First-principles data

Q: What does r²SCAN give for trigonal FeMgCaF₆ (P312)?
A: The average volume per atom is 12.9 Å3/atom.

Q: What does r2SCAN+U+rVV10 give for rhombohedral manganese monobromide (R-3m)?
A: The net magnetization is 0.00 μ_B/atom.

Q: What does r2SCAN+rVV10 give for tetragonal FeIBrF (P-4m2)?
A: The enthalpy of formation is -1.17 eV/atom.

Q: What does the Hubbard-I limit (on PBEsol, with multiplets scaled to measurement) give for orthorhombic Al₂Tm₅Si (Fmmm)?
A: The valency of the f-element ion within the Hubbard-I approximation is 3 and the VB → f electron transfer energy in the Hubbard-I limit is 1.7 eV.

Q: What does HSE06 give for orthorhombic MgSr₂P₂ (Cmc2₁)?
A: The computed direct gap E_g^dir is 2.21 eV, the density is 3.24 g/cm^3 and the E_compound − E_competing phases is -28 meV atom⁻¹.

Task: estimate the r²SCAN result for ThCuAl (P-62m).
Answer: enthalpy of formation -0.36 eV/atom

Q: What does the Hubbard-I limit (on PBEsol, with multiplets scaled to measurement) give for tetragonal EuLi₂SiO₄ (I-42m)?
A: The valency of the f-element ion within the Hubbard-I approximation is 2.

Q: What does r2SCAN+U give for hexagonal FeRaO₃ (P6₃mc)?
A: The average volume per atom is 13.8 Å3/atom.

When Al(OH)3 (phase not stated) is measured, the density is 2.53 g/cm³.
Q: What does r2SCAN+U+rVV10 give for rhombohedral aluminium hydroxide (R3c)?
A: The density is 2.74 g/cm^3.

Task: estimate the PBE result for hexagonal InRhPr (P-62m) (nonmagnetic calculation).
Answer: enthalpy of formation -0.67 eV/atom

Task: estimate the r²SCAN result for triclinic V₂MnMgO₆ (P1).
Answer: enthalpy of formation -2.60 eV/atom

Task: estimate the r²SCAN result for BaZnGe (Pnma).
Answer: density 6.07 g/cm^3, E_compound − E_competing phases 80 meV atom⁻¹, E_coh 2.98 eV/atom and density of states at the Fermi level 0.02 per eV per atom

Q: What does r²SCAN give for hexagonal NiNaAs (P6₃/mmc)?
A: The density is 4.48 g/cm^3, the E_compound − E_competing phases is 142 meV atom⁻¹, the E_coh is 3.15 eV/atom and the density of states at the Fermi level is 0.66 per eV per atom.

Task: estimate the RPBE result for Ti2MoSi6 (C222) (compare: mixture).
Answer: GGA-RPBE atomic volume 14.15 Å3/atom and energy of formation E_f at the RPBE level -0.504 eV/atom

Task: estimate the r2SCAN+U result for rhombohedral HfMnF₆ (R-3).
Answer: average volume per atom 16.2 Å3/atom

Q: What does r²SCAN give for BeMn3O4 (P-43m)?
A: The computed band gap E_g is 0.90 eV.